Calculations on Li3Cl2Br (#139) with r2SCAN+D3(BJ) yield a volume of 18 Å³ per atom. With PBE, we obtain for Sn3Sr2BaO9 (#164) a volume of 14 Å³ per atom. Calculations on ordered Mg0.75Cd0.25F2 (#65) with SevenNet-0 (machine-learned potential) yield a volume of 12 Å³ per atom. Calculations on Si3GeCSn (#1) with PBEsol yield a volume of 19 Å³ per atom. Calculations on HgCdSeTe (#156) with Stillinger-Weber (force field) yield a volume of 31 Å³ per atom. With PBE, we obtain for MoGeSi (#11) a volume of 15 Å³ per atom. With rev-vdW-DF2, we obtain for GeBi2S2Te2 (#160) a volume of 28 Å³ per atom. Calculations on ordered Ti0.5Zr0.5Si2 (#6) with PBEsol yield a volume of 15 Å³ per atom. Calculations on ordered In4Se2.75S0.25 (#6) with LDA yield a volume of 26 Å³ per atom. Measurements on AgAl (R-3m) find a volume of 17.18 Å³/atom (diffraction). With MACE-MPA-0 (machine-learned potential), we obtain for AgAl (#123) a volume of 17 Å³ per atom. With PBEsol, we obtain for PtSeTe (#156) a volume of 22 Å³ per atom. Measurements on Fe2BaS3 (Cmcm) find a volume of 21.70 Å³/atom (diffraction). Calculations on Fe2BaS3 (#63) with SevenNet-0 (machine-learned potential) yield a volume of 20 Å³ per atom. Calculations on ordered W0.5Mo0.5Si2 (#123) with PBEsol yield a volume of 13 Å³ per atom. With rigid-ion Morse (force field), we obtain for Ti2SiO6 (C2) a volume of 17 Å³ per atom. With PBE, we obtain for Al4PN2As (Amm2) a volume of 16 Å³ per atom. Experimentally, MgO (Fm-3m) has a volume of 9.33 Å³/atom (298 K, diffraction). With SevenNet-l3i5+D3(BJ) (machine-learned potential), we obtain for MgO (magnesium oxide) a volume of 9 Å³ per atom. With r²SCAN, we obtain for Y4HfZrO10 (Amm2) a volume of 16 Å³ per atom. Calculations on Ge2Sb2Te5 (GST) (#8) with PET-OMat-S (machine-learned potential) yield a volume of 32 Å³ per atom. Calculations on NbBSi2 (#160) with PBEsol yield a volume of 14 Å³ per atom. With PBE, we obtain for AgW2 (#164) a volume of 16 Å³ per atom. Calculations on HfS2 (P63/mmc) with rev-vdW-DF2 yield a volume of 22 Å³ per atom. As measured, GaP (F-43m) has a volume of 20.24 Å³/atom (diffraction). With PBE, we obtain for GaP (gallium phosphide) a volume of 21 Å³ per atom. Calculations on BiPbRh (#46) with PET-OMAD-S (machine-learned potential) yield a volume of 22 Å³ per atom. Calculations on Si2GeO6 (C2) with RPBE yield a volume of 14 Å³ per atom. When TaSe2 (P63/mmc) is measured, the volume is 21.67 Å³/atom (diffraction). With r2SCAN+D3(BJ), we obtain for 4Hb-tantalum diselenide a volume of 22 Å³ per atom. In experiments on KO3Cl (P21/m), the volume is 17.05 Å³/atom (diffraction). Calculations on monoclinic KO3Cl with PBEsol yield a volume of 17 Å³ per atom. With PET-OMat-S (machine-learned potential), we obtain for PdPt3Si4 (#6) a volume of 15 Å³ per atom. With MACE-MPA-0 (machine-learned potential), we obtain for Ga2AlIn3P2As4 (#21) a volume of 26 Å³ per atom. With PBE+D3(BJ), we obtain for SnCuO2 (#99) a volume of 15 Å³ per atom. Calculations on SnSiGe2 (P3m1) with PBE yield a volume of 26 Å³ per atom. In experiments on ZrO2 (P21/c), the volume is 11.70 Å³/atom (diffraction). Calculations on rutile-type zirconia (#136) with PBE yield a volume of 13 Å³ per atom. When Ge (Fd-3m) is measured, the volume is 22.64 Å³/atom (298 K, diffraction). Calculations on R8 germanium with MACE-MPA-0 (machine-learned potential) yield a volume of 22 Å³ per atom.